Computed values

compound; space group; case; method; remark; result; expt.
PdAgSb4; P4/mmm; -; HSEsol; -; computed bandgap 0.0 eV; -
Mn5B2; C2/c; +3% uniaxial strain along [010], other dimensions held; GGA-PBEsol; -; "average distance from each atom to its closest neighbor 2.049 angstrom; shortest Mn nearest-neighbour distance 2.027 angstrom; d_max from Mn to its first coordination shell 2.139 angstrom"; -
cubic CsMnC₃N₃; Fm-3m, No. 225; under uniaxial strain of -2.25% in the [111] direction, other dimensions fixed; GGA-PBEsol; -; magnetic moment per atom 0.1 μB per atom; -
orthorhombic YScTi₂V₂Ir₄; C222, No. 21; biaxial ε_∥ = -4.5%, (001) plane; HSE06 hybrid DFT; -; cell volume per atom 17 Å3/atom; -
CsRbSnF6; P312; -; GGA-PBEsol; -; formation enthalpy -2.7 eV/atom; -
tetragonal Nb₅Ni₂; I4/mmm, No. 139; at 8 gigapascals; HSE06 hybrid DFT; -; electronic DOS in a window of about ±0.2 eV centered on the Fermi energy 0.756 states/eV per atom; -
rhombohedral Pt₂SSeTe₂; R3m, No. 160; -; r²SCAN+rVV10; -; cell volume per atom 23 Å3/atom; -
monoclinic Mg₃Sn₃Se₂Te₄; C2/m, No. 12; [001] axis strained uniaxially by +1%; optB88-vdW; doubtful: the gap is so narrow that the bands may be crossed or inverted; computed direct band gap 0.624 eV; -
orthorhombic CoNi₃Cu₄; Cmm2, No. 35; -; MACE-MPA-0 (machine-learned potential); -; formation enthalpy 0.1 eV/atom; -
orthorhombic WTa; Cmme, No. 67; -; PET-OMAD-S (machine-learned potential); -; cell volume per atom 17 Å3/atom; -
tetragonal Ni₄BSi; P4/mmm, No. 123; -; DFT-LDA; -; formation enthalpy -0.4 eV/atom; -
cubic La₆BiSe₈; Fm-3m, No. 225; -; WC; -; electronic DOS in a window of about ±0.4 eV centered on the Fermi energy 0.542 states/eV per atom; -
Ga2AlNAs2; P-3m1; -; PBEsol+D3(BJ); -; electronic DOS in a window of about ±0.2 eV centered on the Fermi energy 0.329 states/eV per atom; -
tetragonal Yb₄Sb₂O; I4/mmm, No. 139; -; r2SCAN meta-GGA; 4f levels left out; computed bandgap 0.9 eV; -
orthorhombic Ni₂Te; Cmcm, No. 63; lattice fixed to that of Ni₂Se; vdW-DF-cx; -; electronic DOS in a window of about ±0.2 eV centered on the Fermi energy 1.008 states/eV per atom; -
orthorhombic K₂ZnSe₂; Ibam, No. 72; lattice fixed to that of K₂MnSe₂; GGA-PBEsol; -; computed direct band gap 2.107 eV; unstrained K2ZnSe2 (Ibam): band gap 3.4 eV (powder, diffuse reflectance)
monoclinic LiAu₅; P2/m, No. 10; lattice fixed to that of CuAu₅; r2SCAN meta-GGA; -; computed bandgap 0.0 eV; -
AgHoO2; R-3m; -; PBEsol+SOC; not the ground state; magnetic moment per atom 1.0 μB per atom; -
tetragonal Ru₂TiNiAl₄; P4mm, No. 99; -; HSEsol; -; electronic DOS in a window of about ±0.2 eV centered on the Fermi energy 0.314 states/eV per atom; -
tetragonal YLuIn₂Al₄; P4/mmm, No. 123; -; HSE06 hybrid DFT; -; computed bandgap 0.0 eV; -
monoclinic CaFeSi₂O₆; C2/c, No. 15; in the ferromagnetic phase; r2SCAN meta-GGA; -; max. atomic spin moment m_s 3.677 μB; -
orthorhombic Au₂CdSiS₄; Pmn2₁, No. 31; -; GGA-PBEsol; -; cell volume per atom 21 Å3/atom; -
orthorhombic MgZnO₂; Pmmn, No. 59; -; SevenNet-l3i5 (machine-learned potential); -; formation enthalpy -2.0 eV/atom; -
monoclinic Ge₂Si₇C₃; Cm, No. 8; -; PET-MAD-S 1.6 (machine-learned potential); -; lowest zone-center optical phonon frequency (negative if imaginary) 103.5 cm^-1; -
cubic BaSrHgGe; P-43m, No. 215; -; r2SCAN meta-GGA; -; computed bandgap 0.0 eV; -
tetragonal Sc₂FeZn₄Ge₂; I4/mmm, No. 139; ferromagnetic (101) sheets with alternating magnetization; GGA-PBEsol; -; magnetic moment per atom 0.0 μB per atom; -
orthorhombic MgCdSe₂; Amm2, No. 38; -; WC; -; conduction-band effective mass 0.16 m_0; -
hexagonal Hf₆Sn₂As; P-62m, No. 189; -; PET-MAD-S 1.6 (machine-learned potential); -; formation enthalpy -0.5 eV/atom; -
trigonal Sn₄Pb₂S₃Te₃; P3m1, No. 156; -; PET-OMat-S (machine-learned potential); -; cell volume per atom 29 Å3/atom; -
trigonal Ba₃FeNb₂O₉; P-3m1, No. 164; -; PET-OMat-S (machine-learned potential); -; lowest zone-center optical phonon frequency (negative if imaginary) 90.24 cm^-1; -
cubic Lu₄P₃Bi; Pm-3m, No. 221; -; SOGGA11; -; lowest zone-center optical phonon frequency (negative if imaginary) 23.77 cm^-1; -
HfZrN2O; I4mm; -; r2SCAN meta-GGA; -; cell volume per atom 17 Å3/atom; -